crystal; symmetry; case; method; remark; calculated band gap [eV]; experiment
ordered Sn₀.₅Ge₀.₅Bi₂Se₄; -; 2D sheet, biaxial in-plane strain ε = +1%; HSE06+D3(BJ); doubtful: the run may have ended in a false, metastable or unconverged electronic or spin state; 0.30; -
cyclododecasulfur (S); -; -; HSE06+D3(BJ); -; 3.21; S (native sulfur, Fddd): band gap = 2.6 eV (approximate)
B2Al3AsSb4; Cm; -; HSE06 hybrid DFT; -; 0.47; -
C₂H₃HgClN; P2₁/m, No. 11; -; HSE06+D3(BJ); -; 0.00; -
ordered PbSe₀.₅S₀.₅; P4/mmm, No. 123; shear strain of +3% between the [001] and [110] directions; r2SCAN meta-GGA; -; 0.48; unstrained PbSe0.5S0.5 (alloy, Fm-3m): band gap = 0.33 eV (300 K)
thortveitite-type Sc2Ge2O7; C2/m; -; mBJ; -; 5.83; -
Mg2 Sn1 Y3; P3̄m1, No. 164; (0001) biaxial strain, ε_∥ = +2.4%, ε_⊥ = 0; HSE06 hybrid DFT; -; 0.00; -
S1 Se7 Sn3 V1; P3m1, No. 156; -; r2SCAN+D3(BJ); -; 0.00; -
Al1 Au1 Sr1; Pnma, No. 62; -; WC; -; 0.00; -
Sn4SbAs2; P1; -; HSE12s; -; 0.00; -
Co2 Mn1 Sn1; Fm3̄m, No. 225; under biaxial strain of +0.5% in the (111) plane; HSEsol; -; 0.00; -
β-GaS; -; shear strain of +2.25% between the [112̄0] and [11̄00] directions; DFT-LDA; -; 1.56; unstrained GaS (2H beta layered hexagonal, P63/mmc): band gap = 2.58 eV (300 K, optical absorption)
Ba2 Ca1 O9 Ru3; R3̄m, No. 166; fixed Ba₂SrRu₃O₉ cell; r2SCAN meta-GGA; -; 0.00; -
ordered Ga₀.₅Al₀.₅Te₀.₁₂₅Se₀.₈₇₅; P3m1, No. 156; under biaxial strain of -0.75% in the (0001) plane; DFT-LDA; -; 0.58; -
Ba2 Ca1 S3; P3̄m1, No. 164; -; vdW-DF-cx; -; 2.08; -
Pd1 Pt1 V6; Pm3̄, No. 200; -; HSE03; -; 0.00; -